Calculated properties

Calculations on BaPtCu4 (space group P-6m2) with HISS+SOC yield a calculated energy gap of 0.00 eV.

With rVV10, we obtain for TaHf3Se6Te2 (space group P2/m, no. 10) (remark: without LO-TO splitting) a maximum zone-center phonon frequency (no LO-TO splitting) of 217 cm⁻¹.

With r2SCAN, we obtain for VTiGe2Si2 (space group C2, no. 5) an average nearest-neighbor distance at the 14-coordinate V site of 2.834 Å.

Calculations on GaCa2Ge (space group Amm2, no. 38) with HSE06 (remark: doubtful: it includes the strain energy of another functional's geometry) yield an E_f of -0.62 eV atom⁻¹.

With r2SCAN, we obtain for rutile germanium dioxide (-1.5% biaxial strain in the (110) plane) a mean atomic volume of 9.1 Å3/atom. When unstrained GeO2 (P42/mnm) is measured, the volume is 9.26 Å³/atom (diffraction).

Calculations on Sr2La2S3OCl2 (space group Pm, no. 6) with MACE-MPA-0 (machine-learned potential) yield a polycrystalline shear modulus in the Voigt-Reuss-Hill approximation of 6.98 GPa, a Young's modulus (Voigt–Reuss–Hill average) of 18.12 GPa, a Poisson's ratio from the Hill-averaged bulk and shear moduli of 0.298, an aggregate compressional wave velocity V_P of 2.933 km/s, a speed of sound (shear waves, polycrystal) of 1.572 km/s and a Debye temperature Θ_D from the average sound velocity of 156.3 K.

With r2SCAN+D3(BJ), we obtain for GaInY2N4 (space group Amm2, no. 38) a one-third of the trace of the high-frequency dielectric tensor of 6.577 and a n_∞ (orientational average) of 2.565.

Calculations on SnFeMnTa (space group F-43m, no. 216) with optPBE-vdW yield a mean atomic volume of 14.6 Å3/atom.

With PBEsol, we obtain for MgAgYLa (space group P4mm, no. 99) an elastic stiffness constant C13 of 40.41 GPa, an elastic stiffness constant C33 of 59.78 GPa, an elastic stiffness constant C44 of 30.96 GPa, an unscreened plasma energy averaged over polarisation directions of 3.064 eV, an in-plane Drude plasma frequency of 3.151 eV and a free-carrier plasma energy in the c direction of 2.881 eV.

With PBEsol, we obtain for AlGa2InSb4 (space group Amm2, no. 38) (-3% biaxial strain in the (100) plane) a frequency of the lowest Γ-point optical mode (negative values denote imaginary frequencies) of 28.31 cm⁻¹.

With HSE06, we obtain for Nb2ScSi (space group P4/mmm, no. 123) (remark: without LO-TO splitting) a maximum zone-center phonon frequency (no LO-TO splitting) of 344 cm⁻¹.

With HSE06, we obtain for CaAuAs (space group P-6m2) (+1.5% uniaxial strain along [1-100]) a mean atomic volume of 23.1 Å3/atom.

Calculations on HgCd3Sb4As4 (space group R3m, no. 160) with r2SCAN yield a calculated energy gap of 0.00 eV.

With PBEsol, we obtain for WTa2O8 (space group Cm, no. 8) (+2.25% biaxial strain in the (001) plane) an energy relative to the unstrained structure of 23.15 meV atom⁻¹ and a ⟨σ_∥⟩ (tension positive) of 11.59 GPa.

With HSE06, we obtain for Tl2AgRbBrCl3 (space group Pm, no. 6) (on the lattice of RbKTl2BrCl3) a calculated minimum vertical band gap of 3.709 eV.

With PBEsol, we obtain for CuLaY (space group Cmcm, no. 63) an E_f of -0.04 eV atom⁻¹.

With PBEsol, we obtain for GaB4As2P2Sb (space group P1) a bulk elastic modulus of 124 GPa.

Calculations on BaSbAs (space group Amm2, no. 38) (at 1.5 GPa) with r2SCAN yield a lattice parameter along the a axis of 4.449 Å, a lattice constant b of 19.45 Å, a lattice parameter c of 4.382 Å, a mass density of 5.849 g/cc, a ⟨d_NN⟩ of 2.949 Å and a shortest Sb nearest-neighbour distance of 2.920 Å.

With PBEsol, we obtain for TiMo3C2Ge2 (space group P3m1, no. 156) (remark: without LO-TO splitting) a maximum zone-center phonon frequency (no LO-TO splitting) of 676 cm⁻¹.

Calculations on Ga3BN3P (space group P3m1, no. 156) with PET-OMat-S (machine-learned potential) (remark: without LO-TO splitting) yield a maximum zone-center phonon frequency (no LO-TO splitting) of 897 cm⁻¹.

Calculations on ZnBe2MgSe4 (space group P-42m, no. 111) with r2SCAN+D3(BJ)-ATM yield a mean atomic volume of 20.4 Å3/atom.

Calculations on Pb4SSeTe2 (space group P3m1, no. 156) with PBEsol yield a hole eff. mass (directional harmonic avg.) of 0.304 mₑ, an elastic stiffness constant C11 of 45.50 GPa, an elastic stiffness constant C12 of 50.08 GPa, an elastic stiffness constant C13 of 9.66 GPa and an elastic stiffness constant C33 of 96.85 GPa.

Calculations on GaAl2B2Sb5 (space group R3m) (-1% uniaxial strain along [0001]) with PBEsol (remark: without LO-TO splitting) yield a maximum zone-center phonon frequency (no LO-TO splitting) of 573 cm⁻¹.

With PBEsol, we obtain for AlSc4CuTe8 (space group P-42m, no. 111) (remark: without LO-TO splitting) a maximum zone-center phonon frequency (no LO-TO splitting) of 300 cm⁻¹.

Calculations on SiTe (space group Cmc21) with GW (G0W0 from r2SCAN) yield a calculated minimum vertical band gap of 1.259 eV.

With DSH+SOC, we obtain for Lu2Ba2O5 (space group P4/mmm, no. 123) a calculated energy gap of 4.70 eV.

Calculations on Ag2PbSe2 (space group P-3m1, no. 164) with LDA yield a frequency of the lowest Γ-point optical mode (negative values denote imaginary frequencies) of 62.02 cm⁻¹.

With AM05, we obtain for Al2Se5 (space group I4/m, no. 87) (+1% uniaxial strain along [100]) a mean atomic volume of 24.7 Å3/atom.

With PBEsol, we obtain for Ta10ZrV (space group C2/m) a frequency of the lowest Γ-point optical mode (negative values denote imaginary frequencies) of 71.86 cm⁻¹.

With AM05, we obtain for In2Ga3AsBi4 (space group R3m, no. 160) (remark: doubtful: it includes the strain energy of another functional's geometry) an E_f of 0.01 eV atom⁻¹.

With r2SCAN+D3(BJ), we obtain for Zn3HgTe2S2 (space group Cm, no. 8) (remark: doubtful) a hole eff. mass (directional harmonic avg.) of 0.468 mₑ.

With HISS, we obtain for SnSc2Te (space group R3m, no. 160) a mean atomic volume of 26.2 Å3/atom.